When alpha-Mg₃Sb₂ (under 1 GPa) is calculated with PET-OMAD-S (machine-learned potential), the Voigt–Reuss–Hill shear modulus is 20.30 GPa, the Young's modulus (Voigt–Reuss–Hill average) is 53.23 GPa, the elastic constant C11 is 77.79 GPa, the elastic constant C12 is 40.68 GPa, the elastic constant C13 is 27.61 GPa and the elastic constant C33 is 77.26 GPa. Measurements on Mg3Sb2 (P-3m1) at ambient pressure find a shear modulus of 15.7 GPa (resonant ultrasound spectroscopy) and a Young's modulus of 41 GPa (approximate value). When La2 O2 Se1 (P3̄m1) (under uniaxial strain of +1.5% in the [0001] direction) is calculated with PBEsol, the average volume per atom is 20 Å3/atom. Experimentally, unstrained La2 O2 Se1 (P-3m1) has a volume of 20.44 Å³/atom (diffraction). When β-NaN₃ ((0001)-plane biaxial strain: -1.6%) is calculated with r2SCAN, the strain perpendicular to the (0001) plane is 0.662 %. When zinc-blende GaP ((001)-plane biaxial strain: +0.8%) is calculated with revTPSS, the mh* (harmonic average over directions) is 0.209 m_0, the E(ε) − E(0) is 0.922 meV per atom and the average in-plane normal stress (+ tensile, − compressive) is 1.056 GPa. In experiments on unstrained GaP (zincblende, F-43m), the hole mass is 0.5 m_e (300 K). When tetragonal TaNi₃ is calculated with LDA, the E_f is -0.4 eV atom⁻¹. We ran PBEsol on Hf1 Os1 (Pm3̄m) and found that its average volume per atom is 17 Å3/atom. When Hf1 Os1 (Pm-3m) is measured, the volume is 16.99 Å³/atom (diffraction). When Hg1 Na2 O2 (I4/mmm) is calculated with PET-OMAD-S (machine-learned potential), the average volume per atom is 15 Å3/atom. When Hg1 Na2 O2 (I4/mmm) is measured, the volume is 15.49 Å³/atom (diffraction). When 3C-SiC is calculated with PBE+D2, the mh* (harmonic average over directions) is 0.498 m_0. Experimentally, it has a hole mass of 0.45 m_e (3C). We ran r2SCAN on Al1 N1 Ti1 (I4̄m2) and found that its E_f is -0.9 eV atom⁻¹. When hexagonal ZnS is calculated with AM05, the average volume per atom is 19 Å3/atom. In experiments on it, the volume is 19.81 Å³/atom (diffraction). We ran PBEsol on wurtzite ZnTe (P63mc) and found that its a-axis lattice constant is 4.280 angstrom, its c-axis length is 7.046 angstrom, its theoretical density is 5.732 g/cm^3, its mean nearest-neighbour distance is 2.627 angstrom, its minimum first-shell distance around Te is 2.627 angstrom and its largest Te–ligand distance in the first coordination shell is 2.632 angstrom. Measurements on ZnTe (P63mc) find a = 4.31, c = 7.09 Å (hexagonal high-temperature form, high-temperature form, above 430 C). Measurements on ZnTe (zincblende, F-43m) find a density of 5.636 g/cm³. We ran PBE on cubic BaF₂ (Fm3̄m) (under uniaxial strain of -1.5% in the [110] direction) and found that its E(ε) − E(0) is 1.111 meV per atom and its uniaxial stress (tension positive) is -1.147 GPa. When KYO2 (R-3m) (on the lattice of KLaO2) is calculated with LDA, the incompressibility is 46 GPa. We ran PET-OMAD-S (machine-learned potential) on AuCu I (under 9 GPa) and found that its average volume per atom is 13 Å3/atom. As measured, AuCu (P4/mmm) at ambient pressure has a volume of 14.39 Å³/atom (diffraction). When Ir3 Nb1 (Pm3̄m) is calculated with vdW-DF2, the electronic DOS in a window of about ±0.2 eV centered on the Fermi energy is 0.453 states/eV per atom, the average electron speed at the Fermi level is 5.730 10⁵ m/s, the Voigt–Reuss–Hill shear modulus is 160.7 GPa, the Young's modulus (Voigt–Reuss–Hill average) is 398.4 GPa, the elastic constant C11 is 418.4 GPa and the elastic constant C12 is 173.9 GPa. When AgAl (I41/amd) is calculated with r2SCAN, the electronic DOS in a window of about ±0.2 eV centered on the Fermi energy is 0.338 states/eV per atom and the average electron speed at the Fermi level is 10.13 10⁵ m/s. When delafossite CuInO2 (R-3m) (at 6 GPa) is calculated with PBE (remark: without LO-TO splitting), the highest Γ-point phonon frequency is 665 1/cm. When CuInO2 (3-layer polytype, R-3m) at ambient pressure is measured, the highest zone-centre phonon is 678 cm⁻¹ (powder, Raman). When zinc-blende CdTe (F-43m) (+2% biaxial strain in the (001) plane) is calculated with Stillinger-Weber (force field), the E(ε) − E(0) is 3.871 meV per atom and the average in-plane normal stress (+ tensile, − compressive) is 0.884 GPa. When AlB2-type TaB2 (P6/mmm) is calculated with PBE, the E_f is -0.7 eV atom⁻¹. When it is measured, the formation enthalpy is -52 kcal/mol, or -0.752 eV/atom (AlB2 type, 298 K). When N1 Na1 Sn1 (P6₃mc) is calculated with PBEsol, the E_f is -0.2 eV atom⁻¹. When C1 Hf1 N1 Zr1 (P3m1) is calculated with PBEsol, the min. optical phonon freq. at Γ (imag. as negative) is 163.9 1/cm, the phonon-induced electrical resistivity parallel to the basal plane at 300 K is 35.04 μΩ cm, the phonon-limited resistivity along the c axis at 300 K is 17.85 μΩ cm, the λe-ph is 0.513 and the mean free path of electrons at 300 K is 5.972 nm. When AuCu3-type Pt₃Y is calculated with PBEsol, the E_f is -1.0 eV atom⁻¹. When Pt3Y (Pm-3m) is measured, the formation enthalpy is -347.6 kJ/mol (direct synthesis calorimetry). We ran WC on B2 LaCd and found that its electronic DOS in a window of about ±0.2 eV centered on the Fermi energy is 1.300 states/eV per atom and its average electron speed at the Fermi level is 3.353 10⁵ m/s. When zinc-blende ZnO (+2% [001] uniaxial strain, lateral dimensions fixed) is calculated with PET-MAD-S 1.6+D3(BJ) (machine-learned potential), the E(ε) − E(0) is 2.464 meV per atom and the uniaxial stress (tension positive) is 3.389 GPa. We ran PBE on NiSi2 (Fm-3m) and found that its average volume per atom is 13 Å3/atom. In experiments on NiSi2 (Fm-3m), the volume is 13.17 Å³/atom (diffraction). When wurtzite BP (P63mc) is calculated with GLLB-SC, the computed Eg is 1.6 eV. Experiment gives BP (F-43m) a band gap of 2.1 eV (indirect). We ran PBEsol on CsCl-type SbIn and found that its E_f is 0.1 eV atom⁻¹. In the lab, SbIn (F-43m) shows a formation enthalpy of -31 kJ/mol (298 K, thermochemical tables). When Nb1 Rh3 (Pm3̄m) is calculated with LDA, the electronic DOS in a window of about ±0.2 eV centered on the Fermi energy is 0.545 states/eV per atom and the average electron speed at the Fermi level is 5.417 10⁵ m/s. When antifluorite Li2S (Fm-3m) is calculated with LDA, the average volume per atom is 14 Å3/atom. Experimentally, Li2S (Fm-3m) has a volume of 15.62 Å³/atom (diffraction). When cubic diamond (C) (under uniaxial strain of -0.8% in the [001] direction) is calculated with PBEsol, the theoretical density is 3.585 g/cm^3, the mean nearest-neighbour distance is 1.535 angstrom, the minimum first-shell distance around C is 1.535 angstrom, the largest C–ligand distance in the first coordination shell is 1.535 angstrom and the ⟨ε⊥⟩ is 0.097 %. In experiments on unstrained C (diamond, Fd-3m), the density is 3.5 g/cm³ (CVD). We ran r2SCAN+SOC on alpha-Sn ((110)-plane biaxial strain: -0.8%) and found that its computed Eg is 0.0 eV. When unstrained Sn (α, Fd-3m) is measured, the band gap is 0.0 eV (0 K). We ran PBEsol on w-AlN and found that its incompressibility is 202 GPa. Experimentally, it has a bulk modulus of 202 GPa (wurtzite).